1. TiCuAl2 [P4/mmm]: the RPA on formation and cohesion (on PBEsol's orbitals) cohesive energy E_coh from ACFDT-RPA 3.88 eV/atom
2. KBSe₃ [Cc, no. 9]: DFT (PBEsol) theoretical density 3.80 g cm⁻³
3. GdNiP [P-6m2]: r2SCAN meta-GGA volume per atom 17.3 A^3/atom
4. SnP₄F₂ [Pm, no. 6]: r2SCAN meta-GGA total magnetic moment per atom 0.00 μ_B/atom
5. Rb₂I₃Br₃ [P2₁/m, no. 11]: HSE06 hybrid DFT calculated lowest direct bandgap 2.85 eV
6. TmOI [P4/nmm]: vdW-DF-cx volume per atom 22.4 A^3/atom; vs measured: volume = 23.08 Å³/atom (diffraction)
7. NbON [Pmmn, no. 59]: r²SCAN+D3 total magnetic moment per atom 0.00 μ_B/atom
8. Be₂Ni₄VTi [P4/mmm, no. 123]: r2SCAN meta-GGA highest magnetic moment on any atom 1.40 Bohr magnetons, μ0M 0.00 T, abs((N_↑ − N_↓)/(N_↑ + N_↓)) at EF 0.0 %, magnetic energy difference ΔE = E_other − EFM (lowest-energy other order) -100 meV per magnetic atom